Calculated properties

According to DFT (r2SCAN), half-Heusler IrTiSb has an electronic permittivity of 16.21, a lowest optical vibration at Γ of 192 cm⁻¹ and a highest vibration at Γ, with the longitudinal shift of 264 cm⁻¹. According to DFT (r2SCAN), ZrYSb in I4/mmm (remark: the magnetic order is undecided) has a net magnetic moment of 0.13 μB per atom. At the DFT (r2SCAN) level, Cu2LiSi in Fm-3m shows a formation energy of -0.21 eV per atom. At the r²SCAN+rVV10, averaged at 300 K level, HgLaNaSe3 in R3m shows a mean hole mass of 1.07 mₑ. At the hybrid DFT (HSE06) level, BiAgOSe in P4/nmm shows a volume of 19.0 Å³ per atom. At the DFT (r2SCAN) level, cesium hexafluorotantalate (CsTaF6) in Cmmm shows a net magnetic moment of 0.00 μB per atom. At the DFT (r2SCAN) level, AgLi4F5 in C2/m shows a formation energy of -2.72 eV per atom. At the DFT (r2SCAN) level, AlSrHO2 in P4/mmm shows a calculated least direct gap of 4.51 eV. According to hybrid DFT (HSE06), marcasite-type osmium ditelluride has a calculated least direct gap of 1.58 eV. In experiments on Fe2O5P (Pnma), the ordered moment is 4.22 μB (for Fe, the larger of two iron sites, at 12.1 K). At the r²SCAN+U level, Fe2O5P in C2/c shows a largest atomic moment of 3.93 μB, a magnetisation of 0.00 T and a lead of parallel spins over the best other order of -58 meV per magnetic atom. According to DFT (r2SCAN), WReB in Fmmm has a density of 17.78 g/cm³, an energy above competing phases of 49 meV/atom, a cohesive energy of 7.48 eV/atom and a states at Fermi level of 0.56 per eV per atom. According to DFT-LDA, AlGaO3 in R3c has a reflectance at 58.4 nm by TDDFT of 26.2 %, a reflectance at 30.4 nm by TDDFT of 0.96 %, a depth of absorption at 58.4 nm by TDDFT of 6.0 nm and a depth of absorption at 30.4 nm by TDDFT of 18.8 nm.